{"formula": "PbCd3Se2S2", "sg": "No. 5", "xc": "DFT (r2SCAN)", "atomic volume [Å^3/atom]": 29}
{"formula": "HgGaAlTeS2Se", "sg": "P1", "xc": "PBE0", "remark": "doubtful: it includes the strain energy of another functional's geometry", "alloy formation enthalpy from the P1 parent compounds HgGaAlS3Se and HgGaAlTe3Se [meV per atom]": 11.81}
{"formula": "Nb-V compound NbV5", "sg": "No. 164", "xc": "PET-MAD-S 1.6 (machine-learned potential)", "c44 [GPa]": 32.32, "isotropic Poisson ratio (VRH)": 0.411, "polycrystalline P-wave velocity [km/s]": 4.997, "aggregate shear-wave velocity V_S [km/s]": 1.938, "θ_D from elastic constants [K]": 269.3}
{"formula": "Co5As (cobalt arsenide)", "sg": "No. 65", "xc": "hybrid DFT (HSE06)", "remark": "doubtful: the cell isn't fully relaxed", "calculated energy gap [eV]": 0.0}
{"formula": "Ti-Nb-V compound TiNbV4", "sg": "No. 216", "xc": "DFT (r2SCAN)", "D_calc [g/cm³]": 6.411, "mean distance to the closest neighbouring atom [Å]": 2.650, "unit-cell parameter a [Å]": 7.094, "V-site bond length averaged over the 6 nearest neighbours [Å]": 2.508}
{"formula": "PoO2", "sg": "Fm-3m", "case": "+3% biaxial strain in the (001) plane", "experiment": "unstrained PoO2 (Fm-3m): volume 14.93 Å³/atom (diffraction)", "xc": "DFT (r2SCAN)", "atomic volume [Å^3/atom]": 14}
{"formula": "Ba2PtI", "sg": "P21/m", "xc": "DFT-PBEsol", "DOS within ~0.4 eV of E_F [states/eV per atom]": 0.505, "Hill-averaged shear modulus G_H [GPa]": 12.78, "polycrystalline Young's modulus (Hill) [GPa]": 33.59, "maximum phonon frequency at Γ (simulation cell) [cm^-1]": 115.0, "isotropic Poisson ratio (VRH)": 0.314, "polycrystalline P-wave velocity [km/s]": 2.579}
{"formula": "BaSr5O2S4", "sg": "No. 8", "xc": "hybrid DFT (HSE06)", "maximum phonon frequency at Γ (simulation cell) [cm^-1]": 337.3, "alloy formation enthalpy from the P-3m1 parent compounds Ba3OS2 and Sr3OS2 [meV per atom]": 2.600}
{"formula": "RbKZn2F6 (rubidium potassium zinc fluoride)", "sg": "No. 225", "xc": "DFT (r2SCAN)", "alloy formation enthalpy from the Pm-3m parent compounds KZnF3 and RbZnF3 [meV per atom]": 1.729}
{"formula": "Co-Cu-Sn compound CoCuSn8", "sg": "No. 21", "xc": "DFT-PBEsol", "θ_D from elastic constants [K]": 224.0}
{"formula": "Hf-Nb-Au-In compound HfNb3AuIn", "sg": "No. 1", "xc": "hybrid DFT (HSE06)", "DOS within ~0.4 eV of E_F [states/eV per atom]": 0.603}
{"formula": "hexagonal cadmium telluride", "case": "external pressure of 4 GPa", "experiment": "CdTe (wurtzite, P63mc): band gap 1.53 eV (nanostructure, micro-photoluminescence)", "xc": "hybrid DFT (HSE06)", "calculated minimum vertical band gap [eV]": 1.846}
{"formula": "K4ZnSb2 (potassium zinc antimonide)", "sg": "No. 166", "xc": "PET-OMAD-S (machine-learned potential)", "ΔE_f [eV/atom]": -0.4}
{"formula": "SrMn2Sb2 (strontium manganese antimonide)", "sg": "No. 164", "xc": "AM05", "remark": "not the ground state", "DOS within ~0.2 eV of E_F [states/eV per atom]": 1.272, "spin polarization ratio near the Fermi energy [%]": -54.33, "largest atomic spin magnetic moment [μB]": 3.201}
{"formula": "Ba4SnSiS8", "sg": "No. 6", "xc": "DFT (r2SCAN)", "remark": "doubtful: the cell and its end members may not have kept one structure", "alloy formation enthalpy from the P21/m parent compounds Ba2SiS4 and Ba2SnS4 [meV per atom]": 8.274}
{"formula": "MoZnAl2", "sg": "I-4m2", "xc": "HISS", "atomic volume [Å^3/atom]": 14}
{"formula": "MoWCo6", "sg": "Cmmm", "xc": "DFT (r2SCAN)", "DOS within ~0.4 eV of E_F [states/eV per atom]": 0.783, "spin polarization ratio near the Fermi energy [%]": -27.83, "largest atomic spin magnetic moment [μB]": 1.486}
{"formula": "MgCdZnTe3", "sg": "Cm", "xc": "r2SCAN+D3(BJ)", "atomic volume [Å^3/atom]": 32}
{"formula": "ordered Ge0.5Si4.5C", "sg": "No. 25", "case": "+0.8% strain applied along the [100] axis", "xc": "DFT (r2SCAN)", "remark": "without LO-TO splitting", "highest phonon wavenumber at q = 0 (without LO–TO splitting) [cm^-1]": 626}
{"formula": "brownmillerite-type dicalcium aluminate", "xc": "rigid-ion Morse (force field)", "atomic volume [Å^3/atom]": 11}
{"formula": "Zr-Cd-Ga compound Zr4CdGa", "sg": "No. 97", "case": "+2% strain applied along the [110] axis", "xc": "DFT-PBEsol", "DOS within ~0.2 eV of E_F [states/eV per atom]": 0.924, "strain energy E_s [meV per atom]": 2.586, "uniaxial stress (+ tensile, − compressive) [GPa]": 2.244}
{"formula": "Sr2TeBr2", "sg": "No. 166", "xc": "rVV10", "atomic volume [Å^3/atom]": 37}
{"formula": "CaRhP", "sg": "P63/mmc", "xc": "rev-vdW-DF2", "atomic volume [Å^3/atom]": 19}
{"formula": "Cs2KI3 (cesium potassium iodide)", "sg": "No. 164", "xc": "MS0", "electron band mass [m0]": 0.37}